Simulation summary

## Ba2CoPO6 (Fm-3m), spins ferromagnetic
DFT-PBEsol results
cell length a: 7.715 angstrom
crystallographic density Dx: 6.662 g/cc
average nearest-neighbour interatomic distance: 1.985 angstrom

## Ag5Te2Se (C2/c), +1.2% biaxial strain in the (001) plane
DFT-r2SCAN results
cell length a: 4.693 angstrom
lattice parameter b: 13.86 angstrom
lattice constant c: 13.10 angstrom
crystallographic density Dx: 6.810 g/cc
average nearest-neighbour interatomic distance: 2.660 angstrom
smallest first-neighbour distance of tellurium: 2.740 angstrom

## Na2MgGeS4 (I-42m)
DFT-PBEsol results
cell length a: 7.148 angstrom
lattice constant c: 6.285 angstrom
crystallographic density Dx: 2.804 g/cc
average nearest-neighbour interatomic distance: 2.452 angstrom

## rock-salt InP (Fm-3m)
DFT-r2SCAN results
cell length a: 5.495 angstrom
crystallographic density Dx: 5.837 g/cc
average nearest-neighbour interatomic distance: 2.747 angstrom
smallest first-neighbour distance of indium: 2.747 angstrom
longest center-to-vertex distance in the In coordination polyhedron: 2.747 angstrom
observed: InP (F-43m): density 4.787 g/cm³ (300 K)

## Ag2HfS2Se (C2/m), +1% uniaxial strain along [010]
DFT-HSE06 results
cell length a: 19.52 angstrom
lattice parameter b: 3.887 angstrom
lattice constant c: 7.350 angstrom
crystallographic density Dx: 6.401 g/cc
average nearest-neighbour interatomic distance: 2.475 angstrom
smallest first-neighbour distance of selenium: 2.565 angstrom

## RhSbS (Pmn21)
DFT-r2SCAN results
cell length a: 3.815 angstrom
lattice parameter b: 4.982 angstrom
lattice constant c: 6.076 angstrom
crystallographic density Dx: 7.383 g/cc
average nearest-neighbour interatomic distance: 2.458 angstrom
smallest first-neighbour distance of antimony: 2.520 angstrom
observed: RhSbS (pyrite-type derivative): density 7.79 g/cm³ (298 K, ordered, X-ray density)

## ordered Sn0.2Ge0.2Si0.6 (Imm2)
DFT-r2SCAN results
cell length a: 4.029 angstrom
lattice parameter b: 20.14 angstrom
lattice constant c: 5.724 angstrom
crystallographic density Dx: 3.941 g/cc
average nearest-neighbour interatomic distance: 2.423 angstrom

## Mo2CoNi2Si4 (P3m1)
DFT-r2SCAN results
cell length a: 3.695 angstrom
lattice constant c: 10.54 angstrom
crystallographic density Dx: 6.404 g/cc
average nearest-neighbour interatomic distance: 2.332 angstrom

## Ag2ZnSiTe4 (I-4)
DFT-HSE06 results
cell length a: 6.343 angstrom
lattice constant c: 11.96 angstrom
crystallographic density Dx: 5.659 g/cc
average nearest-neighbour interatomic distance: 2.615 angstrom

## InAlAsSb (Pmmn)
DFT-PBEsol results
cell length a: 5.031 angstrom
lattice parameter b: 5.624 angstrom
lattice constant c: 6.285 angstrom
crystallographic density Dx: 6.322 g/cc
average nearest-neighbour interatomic distance: 2.820 angstrom

## CuV2O6 (P-1)
DFT-HSE06 results
cell length a: 3.597 angstrom
lattice parameter b: 5.067 angstrom
lattice constant c: 6.792 angstrom
crystallographic density Dx: 3.671 g/cc
average nearest-neighbour interatomic distance: 1.718 angstrom
smallest first-neighbour distance of oxygen: 1.629 angstrom
observed: a = 3.543 Å (diffraction, on the paper's own axes)

## Ruddlesden–Popper Sr3Ti2O7 (I4/mmm)
DFT-HSE06 results
cell length a: 3.895 angstrom
lattice constant c: 20.32 angstrom
crystallographic density Dx: 5.069 g/cc
average nearest-neighbour interatomic distance: 2.106 angstrom
smallest first-neighbour distance of strontium: 2.491 angstrom
longest center-to-vertex distance in the Sr coordination polyhedron: 2.760 angstrom
observed: a = 3.9, c = 20.38 Å (Sr3Ti2O7 type)

## Ba3Bi2O7 (I4/mmm)
DFT-r2SCAN results
cell length a: 4.378 angstrom
lattice constant c: 22.18 angstrom
crystallographic density Dx: 7.357 g/cc
average nearest-neighbour interatomic distance: 2.328 angstrom
longest center-to-vertex distance in the Ba coordination polyhedron: 3.096 angstrom

## C4N5S3 (P-1), at 4 GPa
r2SCAN+D3(BJ) results
cell length a: 3.930 angstrom
lattice parameter b: 8.060 angstrom
lattice constant c: 9.463 angstrom
crystallographic density Dx: 2.534 g/cc
average nearest-neighbour interatomic distance: 1.425 angstrom
smallest first-neighbour distance of nitrogen: 1.321 angstrom
observed: C4N5S3 (P-1): a = 4.446, b = 8.407, c = 9.671 Å (single crystal, 293 K, single-crystal X-ray diffraction, on the paper's own axes)

## scheelite-type BaMoO4 (I41/a)
DFT-HSE06 results
cell length a: 5.622 angstrom
lattice constant c: 12.78 angstrom
crystallographic density Dx: 4.887 g/cc
average nearest-neighbour interatomic distance: 1.928 angstrom
smallest first-neighbour distance of oxygen: 1.762 angstrom
longest center-to-vertex distance in the O coordination polyhedron: 1.762 angstrom
observed: a = 5.57, c = 12.79 Å (H0_4 type), density 4.975 g/cm³ (scheelite)

## TaRh2 (Cmmm), -0.75% biaxial strain in the (100) plane
DFT-r2SCAN results
cell length a: 3.949 angstrom
lattice parameter b: 11.92 angstrom
lattice constant c: 3.785 angstrom
crystallographic density Dx: 14.42 g/cc
average nearest-neighbour interatomic distance: 2.683 angstrom
smallest first-neighbour distance of rhodium: 2.640 angstrom